Calculated properties

1. K3Ta2AsS11 (#9): vdW-DF-cx calculated VBM–CBM gap 1.76 eV; vs observed: optical gap = 2.21 eV (powder, electronic absorption spectroscopy)
2. barium zinc oxysulfide (#63): r2SCAN+D3 calculated VBM–CBM gap 2.66 eV; vs observed: band gap = 3.9 eV (powder, diffuse reflectance)
3. BSb (F-43m), on the r2SCAN structure: r2SCANh calculated VBM–CBM gap 1.28 eV
4. rocksalt strontium telluride (#225), using the r2SCAN-rVV10 relaxed structure: r2SCANh calculated VBM–CBM gap 2.61 eV; vs observed: smallest direct gap = 3.6 eV (optical spectroscopy)
5. gallium fluoride (#167), at the r2SCAN geometry: CAM-B3LYP calculated VBM–CBM gap 11.04 eV; vs observed: band gap = 9.6 eV (rhombohedral)
6. indium(III) chloride (#12): r2SCAN0 calculated VBM–CBM gap 6.26 eV
7. K2Ca(CO3)2 (#166): B3LYP calculated VBM–CBM gap 6.37 eV
8. Pr3Ga3Ge2O10S3 (#190), at the r2SCAN geometry: B3LYP (remark: 4f levels left out) calculated VBM–CBM gap 4.85 eV
9. neodymium vanadate (#141), at the r2SCAN geometry: HSE06 (remark: 4f levels left out) calculated VBM–CBM gap 4.48 eV; vs observed: optical gap = 3.72 eV (zircon, single crystal, 298 K, UV-vis absorption)
10. BaY2CuO5 (Pnma): r2SCAN0 calculated VBM–CBM gap 5.29 eV
11. eulytite-type bismuth germanate, at the r2SCAN geometry: G0W0 from r2SCAN, plus r2SCAN's shift by spin-orbit coupling calculated VBM–CBM gap 5.16 eV; vs observed: band gap = 4.1 eV (eulytite, 298 K, approximate value)
12. orthorhombic SiSe2 (Ibam): r2SCAN calculated VBM–CBM gap 2.30 eV; vs observed: SiSe2 (phase not stated): band gap = 2.4 eV
13. bismuth oxyiodate (#29): B3LYP calculated VBM–CBM gap 4.29 eV; vs observed: optical gap = 3.13 eV (orthorhombic, powder, 298 K, indirect, UV-vis diffuse reflectance)
14. Rb2Cu2TiS4 (#132), at the r2SCAN geometry: DD-r2SCANH with spin-orbit coupling calculated VBM–CBM gap 3.17 eV; vs observed: band gap = 2.19 eV (optical absorption)
15. pretulite (scandium phosphate): PBE+D3 calculated VBM–CBM gap 4.65 eV; vs observed: band gap = 7.2 eV
16. A-type praseodymium(III) oxide (#164): B3LYP (remark: 4f levels left out) calculated VBM–CBM gap 5.54 eV; vs observed: band gap = 3.8 eV (hexagonal)